[r²SCAN] Al2MnPu(112) slab (Cmcm): fluorine adsorption energy calculated with the r²SCAN functional = -1.487 eV
[r²SCAN+U] O24Sc7V9(111) slab (P1), on: cation (remark: with the H2O split): H2O adsorption energy at a metal or metalloid cation site = -1.73 eV, cation-site adsorption energy of H2O relative to that of NH3 = -0.71 eV
[r²SCAN+rVV10] orthorhombic strontium stannate(100) slab (Pnma): surface energy σ = 1.63 J m⁻²
[a calculation of effective masses (r²SCAN on HSE06's structure, without spin-orbit coupling)] Ga2O6Sr3 (I4/mmm): electron effective mass for density of states calculations = 0.43 mₑ, density of states effective mass of holes mdh = 2.26 mₑ, average hole effective mass = 1.24 mₑ, minimum energy separation to the next conduction band for states near the CBM = 1.55 eV, smallest principal value of the conduction-band effective mass tensor = 0.32 mₑ, m*e along the heaviest axis = 0.90 mₑ
[r²SCAN+rVV10] L12-ordered CoPt3: formation energy from the elements = -0.13 eV/atom
[r²SCAN] As4MnRu (P21212): magnetic moment = 0.00 μB/atom
[r²SCAN] Al8Mn4U(100) slab (I4/mmm): surface energy σ = 1.53 J m⁻²
[r²SCAN] MoGe2 (P6222): D_calc = 8.88 g/cm³, energy relative to the most stable decomposition products = 93 meV per atom, cohesion energy = 4.51 eV/atom [lab value: MoGe2 (β, MoSi2 type, I4/mmm): density 8.91 g/cm³ (calculated from X-ray cell)]
[HSE] SrSn2O3 (Pcca): theoretical minimum direct band gap = 3.00 eV
[r²SCAN] N7OTi8(100) slab (Fm-3m): hydrogen adsorption energy calculated with the r²SCAN functional = -0.27 eV, E_ads of OH (r2SCAN) = -1.532 eV, r2SCAN adsorption energy of H relative to that of OH = 1.26 eV
[r²SCAN] Sc2O3 (scandium oxide) (R-3): elastic shear modulus = 83 GPa, modulus of elasticity = 217 GPa [lab value: Sc2O3 (Ia-3): Young's modulus 241.24 GPa (ceramic, transparent, low porosity); Sc2O3 (cubic, Ia-3): shear modulus 90 GPa (293 K)]
[HSE06 with spin-orbit coupling where it matters, at 300 K] Ga2SiSe (I-42d): density of states effective mass of holes calculated with the HSE06 hybrid functional = 0.66 mₑ
[HSE06+D3] MgO4Te (P2/c): theoretical E_gap = 3.93 eV
[r²SCAN+D4] ZrTe3 (zirconium tritelluride) (P21/m): atomic volume = 29.9 Å³/atom [lab value: volume 28.95 Å³/atom (293 K, diffraction)]
[r²SCAN] L12 Pt3Zr: atomic volume = 16.3 Å³/atom [lab value: volume 15.88 Å³/atom (diffraction)]
[r²SCAN+rVV10] In16Nb15O48Pd (P1): incompressibility = 51 GPa
[r²SCAN] Co (cobalt) (P4132), dilute Si solute: ΔH_sol(Si on Co site) = -0.68 eV, Co-site substitutional solution enthalpy of Si at solute saturation = 0.28 eV, change in supercell volume on replacing one cobalt atom with silicon = 0.0 Å3
[r²SCAN] Co-åkermanite (Ca2CoO7Si2), (101) face: ionization energy = 4.45 eV
[GGA-PBEsol] HfNi6Si4 (R-3m), (10-11) surface, no spin: work function = 4.96 eV
[r²SCAN] ordered AgIn0.5Ga0.5O2 (P-3m1): incompressibility = 139 GPa
[r²SCAN] Ca6FNSn2(111) slab (Fm-3m): surface energy σ = 0.74 J m⁻²
[r²SCAN+rVV10] AlCdSbTe (Pmm2): D_calc = 5.09 g/cm³, energy relative to the most stable decomposition products = 64 meV per atom, cohesion energy = 2.91 eV/atom
[r²SCAN] Ca8Nb8O24N (Pm), no spin: atomic volume = 12.0 Å³/atom
[an estimate of the branch point (r²SCAN+U+rVV10)] ilmenite-type manganese metagermanate (R-3) (remark: by a rule for s and p bands): EBP − E_VBM = 1.52 eV
[r²SCAN+rVV10] layered LiCrO2 (R-3m): maximum atomic magnetic moment μ_max = 2.36 μB, magnetization = 0.00 T, magnetic energy difference ΔE = E_other − EFM (lowest-energy other order) = -70 meV per magnetic atom [lab value: ordered moment 2.68 μB (for Cr, neutron diffraction)]
[r²SCAN+U+rVV10] Ca2ClNiO3 (P4/nmm): D_calc = 3.87 g/cm³, energy relative to the most stable decomposition products = 42 meV per atom, DOS at the Fermi level = 0.14 per eV per atom
[r²SCAN] As2CaO8Th (I-4m2): theoretical E_gap = 4.84 eV
[r²SCAN] Ta6W3Ru (P21/m), (10-2) surface (remark: on (10−2), next to Ta): energy barrier for H2O dissociation from the molecularly adsorbed state (r²SCAN) = 0.33 eV, r2SCAN saddle-point energy for H2O dissociation = -0.54 eV
[r²SCAN] N2Sc3Sn(20-23) slab (P63/mmc): surface energy σ = 1.54 J m⁻²
[r²SCAN] LiNi3Si (Cmcm): incompressibility = 177 GPa
[r²SCAN] DyTaO4 (dysprosium tantalate) (C2/c): formation energy from the elements = -3.58 eV/atom
[r²SCAN] AlIrO4 (Cmmm): elastic shear modulus = 130 GPa, modulus of elasticity = 333 GPa